| Crystal | Space group | Case | Theory | Remark | Result | experimental value |
|---|---|---|---|---|---|---|
| TlCu<sub>3</sub>HfSe<sub>4</sub> | P-43m | - | GGA-PBEsol | - | lowest q = 0 optical phonon frequency ν<sub>opt</sub> (minus sign if imaginary) 53.67 cm^-1 | - |
| MnFe<sub>4</sub>Pt<sub>2</sub>Pd<sub>3</sub> | Pm | - | GGA-PBE | - | magnetic moment 1.7 μB/atom | - |
| SnSi3Ge4 | P3m1 | - | PET-OMAD-S (machine-learned potential) | - | cell volume per atom 23 Å^3/atom | - |
| anti-CdI2-type Ti<sub>2</sub>O | P-3m1 | at 2 GPa | LAK | - | cell volume per atom 12 Å^3/atom | - |
| zincblende GaBi | - | at 2 GPa | rSCAN | doubtful: the cell may not be fully relaxed | cell volume per atom 31 Å^3/atom | - |
| tetragonal YLuAl₂O₆ | No. 121 | - | GGA-PBE | - | cell volume per atom 10 Å^3/atom | - |
| half-Heusler LuPtBi | F-43m | - | GGA-PBEsol | - | ν (Hill average) 0.312; longitudinal acoustic velocity (polycrystalline average) 3.473 km s⁻¹; v<sub>t</sub> (polycrystal) 1.814 km s⁻¹; Θ<sub>D</sub> (elastic) 210.2 K | Debye temperature 190 K (cubic half-Heusler, calorimetric, specific heat) |
| ordered PtNiSi<sub>0.5</sub>Ge<sub>1.5</sub> | Pm | - | GGA-PBE | - | E<sub>f</sub> -0.4 eV/atom | - |
| CuInO<sub>2</sub> | P4mm | - | PBE+D4 | doubtful: it includes the strain energy of another functional's geometry | E<sub>f</sub> -0.7 eV/atom | - |
| CdAlGaTe<sub>4</sub> | I-4 | - | r²SCAN | - | hole effective mass m<sub>h</sub>* harmonically averaged over directions 0.334 m_e | - |
| ordered K<sub>0.4</sub>Na<sub>0.6</sub>Br | I4/mmm | - | GGA-PBEsol | - | static k value 8 | - |
| ordered Mg<sub>0.2</sub>Cd<sub>0.8</sub>S<sub>0.8</sub>Se<sub>0.2</sub> | R3m | - | PET-OMat-S (machine-learned potential) | - | E<sub>f</sub> -0.8 eV/atom | - |
| TiFe3 | P4/mmm | - | PET-OMat-S (machine-learned potential) | - | cell volume per atom 12 Å^3/atom | - |
| LuNbO<sub>2</sub> | R-3m | - | MACE-MPA-0 (machine-learned potential) | - | cell volume per atom 12 Å^3/atom | - |
| InN | - | - | LDA | doubtful: it includes the strain energy of another functional's geometry | E<sub>f</sub> -0.2 eV/atom | formation enthalpy -4.8 kcal/mol (298 K) |
| ordered Sn<sub>0.25</sub>Si<sub>0.75</sub> | P3m1 | ε = +1.6% along [11-20], all other strain components zero | GFN1-xTB (tight binding) | - | lowest q = 0 optical phonon frequency ν<sub>opt</sub> (minus sign if imaginary) 56.78 cm^-1 | - |
| MnCo<sub>3</sub> | R-3m | under biaxial strain of -0.5% in the (0001) plane | MEAM (force field) | - | elastic strain energy 0.697 meV atom⁻¹; mean biaxial stress (tension positive) -2.013 GPa | - |
| ordered Mg<sub>0.875</sub>Hg<sub>0.125</sub>Se<sub>0.75</sub>Te<sub>0.25</sub> | Amm2 | - | PET-OMat-S (machine-learned potential) | - | cell volume per atom 29 Å^3/atom | - |
| LuTbCr<sub>4</sub> | F-43m | - | GGA-PBEsol | - | magnetic moment 1.1 μB/atom | - |
| PbTiO<sub>3</sub> | Amm2 | in the PbZrO<sub>3</sub> lattice | GGA-PBE | - | lowest q = 0 optical phonon frequency ν<sub>opt</sub> (minus sign if imaginary) -159.8 cm^-1 | - |
| HfSnS2Se2 | P3m1 | +1.5% biaxial strain in the (0001) plane | PBE+D3(BJ) | - | cell volume per atom 24 Å^3/atom | - |
| AgSbO<sub>3</sub> | R-3c | - | r²SCAN+rVV10 | doubtful: the gap is so narrow that the bands may be crossed or inverted | calculated electronic band gap 0.1 eV | AgSbO3 (R-3): optical gap 2.5 eV (at room temperature, by spectroscopic ellipsometry, on a pressed pellet) |
| Co2PtPd | Pmmm | -0.75% biaxial strain in the (001) plane | GGA-PBEsol | - | distance from palladium to the furthest atom in its first coordination sphere 2.654 angstrom; strain perpendicular to the (001) plane 0.518 % | - |
| TiWSn<sub>4</sub> | Fdd2 | under biaxial strain of +3% in the (001) plane | PET-MAD-S 1.6 (machine-learned potential) | - | cell volume per atom 22 Å^3/atom | - |
| ordered Mg<sub>0.5</sub>Zn<sub>0.5</sub>GeO<sub>3</sub> | R3 | - | r²SCAN | - | calculated electronic band gap 3.7 eV | - |
| cubic BaZrO<sub>3</sub> | - | ε_[111] = -2.4%, uniaxial | revPBE | - | effective mass of electrons 0.49 m_e | - |
| PbAl<sub>2</sub>SnO<sub>6</sub> | I-42m | - | SevenNet-l3i5 (machine-learned potential) | - | E<sub>f</sub> -2.0 eV/atom | - |
| In<sub>3</sub>B<sub>5</sub>N<sub>8</sub> | P3m1 | - | r²SCAN+SOC | - | D(E) averaged from about 0.4 eV below to about 0.4 eV above E<sub>F</sub> 0.248 states/eV per atom | - |
| ZnCu<sub>2</sub> | I4/mmm | - | PET-MAD-S 1.6 (machine-learned potential) | - | lowest q = 0 optical phonon frequency ν<sub>opt</sub> (minus sign if imaginary) 192.6 cm^-1 | - |
| GdPd<sub>3</sub>B | Pm-3m | - | GGA-PBEsol | - | cell volume per atom 16 Å^3/atom | volume 14.25 Å³/atom (diffraction) |
| Y2In5N7 | R-3m | - | GGA-PBEsol | doubtful | hole effective mass m<sub>h</sub>* harmonically averaged over directions 0.420 m_e | - |
| AlN | P-6m2 | - | rev-vdW-DF2 | - | elastic constant C<sub>33</sub> 38.00 GPa; elastic constant C<sub>44</sub> 34.66 GPa | - |